Calculated properties

[r²SCAN+rVV10] SrFe2As2 (strontium iron arsenide) in I4/mmm: largest atomic magnetic moment = 2.83 Bohr magnetons, volume magnetization μ_0M = 0.00 T, spin polarization ratio at the Fermi energy (absolute value) = 0.0 %, energy gain of the FM state over the most stable alternative spin configuration = -215 meV per magnetic atom; vs experiment: ordered moment 0.94 μB (for Fe)
[rev-vdW-DF2] PdIF in I4mm: mass density = 4.99 g/cm³, energy above the convex hull of competing phases = 96 meV per atom
[r²SCAN] CaEuSc2O5 in Cmcm: largest atomic magnetic moment = 6.61 Bohr magnetons, volume magnetization μ_0M = 0.00 T, spin polarization ratio at the Fermi energy (absolute value) = 0.0 %, energy gain of the FM state over the most stable alternative spin configuration = -1 meV per magnetic atom
[r²SCAN+rVV10] RbTlBr3 in P4/mmm: net magnetic moment μ = 0.00 Bohr magnetons per atom
[GGA-PBE] OsSeS in P2_13: volume = 16.6 Å³/atom
[r²SCAN] MoPdP8 (molybdenum palladium phosphide) in P-31c: ΔE_f = -0.31 eV/atom
[HISS] Sr-Ca-Sn compound SrCaSn in Pnma: computed E_g (HISS) = 0.77 eV, computed difference between the lowest direct and fundamental band gaps (E_dir − E_g) in HISS = 0.00 eV
[r²SCAN+rVV10] CaNi2GaO6 (calcium nickel gallium oxide) in C2: ΔE_f = -1.78 eV/atom
[GGA-PBE] Y2Mn3IrSi4 (yttrium manganese iridium silicide) in C2/m: net magnetic moment μ = 0.00 Bohr magnetons per atom
[GGA-PBE] TiWB4 (titanium tungsten boride) in P6/mmm: net magnetic moment μ = 0.00 Bohr magnetons per atom
[GGA-PBE] V2Cr2Si3B2 in Cmmm: mass density = 5.34 g/cm³, energy above the convex hull of competing phases = 231 meV per atom, cohesive energy (E_coh) = 5.37 eV/atom, DOS at the Fermi level = 0.67 per eV per atom
[r²SCAN+U+rVV10] Co3Mo2Br12 in P31m: ΔE_f = -0.78 eV/atom
[r²SCAN] ZnV2O6 (zinc vanadium oxide) in P-1: volume = 24.3 Å³/atom; vs experiment: ZnV2O6 (C2): volume 11.07 Å³/atom (diffraction)
[r²SCAN+U] FeCrF6 (iron chromium fluoride) in P2_1/c: volume = 12.5 Å³/atom
[r²SCAN] InZrF6 in Fm-3m: volume = 20.2 Å³/atom
[r²SCAN+rVV10] GdLuCu2Se4 (gadolinium lutetium copper selenide) in P2/m: mass density = 7.11 g/cm³, energy above the convex hull of competing phases = 11 meV per atom, cohesive energy (E_coh) = 4.88 eV/atom